{"formula": "orthorhombic Os1 Ru1 W1", "sg": "No. 63", "xc": "r²SCAN", "reflectance at a wavelength of 58.4 nm from time-dependent density functional theory [%]": 40.7, "reflectance at a wavelength of 30.4 nm from time-dependent density functional theory [%]": 0.70, "attenuation length at a wavelength of 58.4 nm from time-dependent DFT [nm]": 4.0, "attenuation length at a wavelength of 30.4 nm from time-dependent DFT [nm]": 16.8}
{"formula": "PdHg", "sg": "P63/mmc", "experiment": "PdHg (P4/mmm): volume 16.95 Å³/atom (diffraction)", "xc": "r²SCAN", "V/N [A^3/atom]": 20.6}
{"formula": "tetragonal Au2 K2 Na1", "sg": "No. 136", "xc": "r²SCAN", "E_f [eV/atom]": -0.27}
{"formula": "tetragonal B4 Os4 Sc1", "sg": "No. 142", "xc": "GGA-PBEsol", "E_f [eV/atom]": -0.32}
{"formula": "orthorhombic O5 U1 V1", "sg": "No. 57", "case": "temperature: 300", "xc": "Boltzmann equation in PET-OMat, on a structure that the potential relaxed and DFT didn't", "relative coherence contribution to the lattice thermal conductivity at room temperature (BTE, machine-learned potential) [%]": 21.02, "τ_4ph⁻¹/τ_tot⁻¹ for heat-carrying phonons at room temperature (machine-learned potential, Boltzmann equation) [%]": 12.8, "MLIP-BTE mean free path Λ50 at 50% thermal conductivity accumulation at room temperature [nm]": 5.7, "a-axis lattice thermal conductivity at room temperature (BTE, machine-learned potential) [W/(m·K)]": 2.73, "lattice thermal conductivity κb at room temperature from BTE calculations with an ML potential [W/(m·K)]": 1.91, "c-axis lattice thermal conductivity at room temperature from the Boltzmann transport equation with a machine-learned potential [W/(m·K)]": 2.45}
{"formula": "YScSe2", "sg": "R3m", "xc": "r²SCAN", "λ⟨ω²⟩ (r2SCAN, with any SOC correction) [meV²]": 68, "logarithmic moment ω_log of the Eliashberg spectral function at the r2SCAN level, after any spin-orbit correction [meV]": 17.6}
{"formula": "orthorhombic Mo1 S2 Se2 W1", "sg": "No. 26", "case": "temperature: 300, mass of: W, mass: 96.0", "xc": "Boltzmann equation in r2SCAN+rVV10, with W's mass set to 96", "wave-like tunneling fraction of the lattice thermal conductivity at room temperature from the Boltzmann transport equation in r2SCAN with the mass of one element altered [%]": 0.00, "relative weight of four-phonon processes in the scattering of heat-conducting phonons at room temperature after changing the mass of one atomic species (r2SCAN Boltzmann transport) [%]": 2.0, "κ-weighted median phonon MFP at room temperature with mass substitution on one element (Boltzmann transport, r2SCAN meta-GGA) [nm]": 172.9, "κph,a (300 K, r2SCAN BTE, modified mass for one atomic species) [W/(m·K)]": 76.73, "phonon thermal conductivity along the b axis at room temperature from r²SCAN Boltzmann transport calculations with the mass of one atomic species modified [W/(m·K)]": 72.42, "lattice thermal conductivity along the c axis at room temperature (BTE, r2SCAN, one element's mass modified) [W/(m·K)]": 3.63}
{"formula": "Sc3Os3Ge2B", "sg": "P-62m", "case": "gap: HSE06, wavelength: 365, period: 100, width: 30, height: 120", "xc": "r2SCAN, with independent particles", "film RI at 365 nm": 3.79, "imaginary refractive index k of the film at 365 nm": 2.70}
{"formula": "cubic Cu2 Mg1 Sn1", "sg": "No. 225", "xc": "r²SCAN", "volumetric mass density [g cm⁻³]": 7.06, "energy above the lowest-energy combination of other phases [meV per atom]": 144, "cohesive energy [eV/atom]": 3.20, "DOS at the Fermi level [per eV per atom]": 0.23}
{"formula": "monoclinic Be2 Cd1 Te3", "sg": "No. 9", "xc": "r2SCAN+rVV10", "E_f [eV/atom]": -0.46}
{"formula": "Li2TiSe3", "sg": "C2/m", "xc": "G0W0 from r2SCAN", "electron energy at the onset of rapid impact ionization from G0W0 [eV]": 4.8, "G0W0 onset of fast hole-initiated impact ionisation [eV]": 2.9, "electron lifetime τ(Ec + 15 eV) from G_0W_0 [fs]": 0.49, "one-shot GW band gap adopted for the impact-ionization rate calculation [eV]": 1.24}
{"formula": "rhombohedral In3 O6 Sn1", "sg": "No. 148", "xc": "r²SCAN", "V/N [A^3/atom]": 13.5}